Computed values

Calculations on CuAu-I-type platinum manganese (biaxial ε∥ = +1%, (001) plane) with RPBE (remark: doubtful: the run may have ended in a false, metastable or unconverged electronic or spin state) yield an average DOS within approximately ±0.4 eV of the Fermi level of 0.521 states/eV per atom and a largest local magnetic moment (spin contribution) of 3.475 μ_B. Measurements on unstrained MnPt (P4/mmm) find an ordered moment of 4.3 μB (powder, for Mn, 295 K, neutron diffraction).

With DFT-r2SCAN, we obtain for C₇Nb₃Ta₂V₂ (R3m) (-3% [0001] uniaxial strain, lateral dimensions fixed) an average DOS within approximately ±0.4 eV of the Fermi level of 0.386 states/eV per atom, an energy difference ΔE with respect to the unstrained lattice of 16.66 meV per atom and a uniaxial stress (+ tensile, − compressive) of -17.23 GPa.